DFT results

monoclinic K₆Ag₆BrF₂₃ (space group Cm); an optimally tuned hybrid (PBE-based, with a spin-orbit correction); calculated Eg^dir − Eg (optimally tuned hybrid): 0.07 eV
TiTa2Fe4IrSn3 (space group I-4m2), double counting: fixed, bands: r2scan, kelvin: 600; r²SCAN+DMFT at 600 K with a fixed double counting, paramagnetic; paramagnetic DMFT band gap: 0.0 eV; largest long-lived local moment of the paramagnet along a single axis from dynamical mean-field theory: 0.63 μ_B; maximum DMFT instantaneous local moment √⟨m_z²⟩: 1.74 μ_B
hexagonal ArSe₂ (space group P6/mmm); r²SCAN+rVV10; atomic volume: 44 Å³/atom
CuSiO3 (space group Pbca); r²SCAN+U+rVV10; atomic volume: 11 Å³/atom [measured: CuSiO3 (R-3): volume = 15.50 Å³/atom (diffraction)]
tetragonal ordered Mg₀.₅Zn₀.₅Sb (space group P4/nmm), start: HSE06; G₀W₀@HSE06 with spin-orbit coupling; classification margin from one-shot GW: 0.33 eV; signed inversion gap at the G0W0 level (negative when bands are inverted): 0.33 eV; lasting inversion energy from one-shot GW: 0.33 eV
orthorhombic RbN₂ (space group Immm); DFT (r2SCAN); atomic volume: 23 Å³/atom
Pa2AsS (space group P4/mmm); DFT (r2SCAN); density: 10.40 g/cm³; atomisation energy per atom: 6.08 eV per atom; electronic density of states at the Fermi level N(EF): 1.293 per eV per atom
orthorhombic Mn₃MoN₄ (space group Pnma); DFT (r2SCAN); ΔHf: -0.6 eV per atom